DFT results

When trigonal BiHgNaF6 (P3) is calculated with DFT-PBEsol (remark: without LO-TO splitting), the highest optical phonon frequency at Γ is 393 1/cm.
We ran PET-MAD-S 1.6+D3(BJ) (machine-learned potential) on Zn2SeTe (P3m1) (at 0.5 GPa) (remark: without LO-TO splitting) and found that its highest optical phonon frequency at Γ is 242 1/cm.
We ran r²SCAN+rVV10 on rhombohedral SnS2 (tin disulfide) (R-3m) (remark: without LO-TO splitting) and found that its highest optical phonon frequency at Γ is 345 1/cm. Measurements on SnS2 (P-3m1) find a highest zone-centre phonon of 339 cm⁻¹ (single crystal, room-temperature far-infrared reflectivity).
When hexagonal TiSe (titanium monoselenide) (P63/mmc) is calculated with DFT-r2SCAN (remark: without LO-TO splitting), the highest optical phonon frequency at Γ is 265 1/cm.
We ran PET-OMAD-S (machine-learned potential) on tetragonal HgZnBe2S4 (P-42m) ((001) in-plane biaxial strain of +0.5%) (remark: without LO-TO splitting) and found that its highest optical phonon frequency at Γ is 538 1/cm.
We ran DFT-r2SCAN on BaSrAl4S4Se4 (C222) (at 4 GPa) (remark: without LO-TO splitting) and found that its highest optical phonon frequency at Γ is 507 1/cm.
When tetragonal Zn2NiRh (P4/mmm) is calculated with DFT-PBEsol (remark: without LO-TO splitting), the highest optical phonon frequency at Γ is 280 1/cm.
We ran DFT-r2SCAN on Cd2SiSeS3 (P1) (remark: without LO-TO splitting) and found that its highest optical phonon frequency at Γ is 511 1/cm.